Computed values

Calculations on tetragonal Al$_{2}$SSe$_{2}$ [I4$_{1}$md, #109] (under uniaxial strain of -3.6% in the [110] direction, other dimensions fixed) with HSE06 hybrid DFT yield a computed band-gap energy of 3.4 eV.
With HSE06+D3(BJ), we obtain for monoclinic C$_{3}$H$_{5}$N$_{5}$ [P2$_{1}$/c, #14] (1 GPa) a computed band-gap energy of 5.0 eV.
As measured, unstrained AgInSe2 (chalcopyrite, I-42d) has a band gap of 1.24 eV. Calculations on rhombohedral AgInSe$_{2}$ [R-3m, #166] (+2% [11-20] uniaxial strain) with MVS yield a computed band-gap energy of 0.3 eV.
Calculations on orthorhombic Sc$_{2}$TiN$_{3}$ [Cmmm, #65] with HSE06 hybrid DFT yield a computed band-gap energy of 0.0 eV.
Measurements on unstrained Cu2O (cuprite, Pn-3m) find a band gap of 2.17 eV. With MS2, we obtain for Cu2O [Pn-3m] (+2.25% shear strain between [110] and [001]) a computed band-gap energy of 0.6 eV.
With HSE12s+SOC, we obtain for orthorhombic La$_{2}$Cu$_{2}$O$_{5}$ [Pbam, #55] (-2.4% (001) biaxial strain) a computed band-gap energy of 0.0 eV.
Calculations on monoclinic C$_{2}$H$_{6}$Hg$_{2}$O$_{6}$S$_{2}$ [C2/c, #15] (4.5 GPa) with r2SCAN+D3(BJ) yield a computed band-gap energy of 3.5 eV.
Calculations on tetragonal Ni$_{9}$AuSn$_{2}$ [P4/mmm, #123] with GGA-PBEsol yield a computed band-gap energy of 0.0 eV.
Calculations on tetragonal NbRu$_{2}$Ni [P4/mmm, #123] with HSE06 hybrid DFT yield a computed band-gap energy of 0.0 eV.
Measurements on unstrained NiMoO4 (P2/c) find a band gap of 1.7 eV (polycrystal, 295 K, optical reflectance edge). With HSE06 hybrid DFT, we obtain for wolframite-type NiMoO4 [P2/c] (+1.6% uniaxial strain along [010], other dimensions held) a computed band-gap energy of 3.2 eV.
Calculations on Ag6GeSO8 [I41/amd] (+1.5% shear strain between [100] and [001]) with HSE06 hybrid DFT yield a computed band-gap energy of 0.8 eV.
With HSEsol, we obtain for orthorhombic HfNi$_{5}$ [Cmmm, #65] a computed band-gap energy of 0.0 eV.
With PBE0, we obtain for BaSrCl4 [P4/mmm] (+2.4% biaxial strain in the (110) plane) a computed band-gap energy of 6.9 eV.
Calculations on CaZn2O3 [Immm] (at 15 GPa) with HSE06 hybrid DFT yield a computed band-gap energy of 3.2 eV.
Calculations on NbMoSiC3 [P3m1] (P3m1 order with 14% unlike pairs) with HSE06 hybrid DFT yield a computed band-gap energy of 0.0 eV.
With PBEsol+DMFT, we obtain for hexagonal Mn$_{2}$Fe$_{3}$Ge [P6$_{3}$/mmc, #194] a computed band-gap energy of 0.0 eV.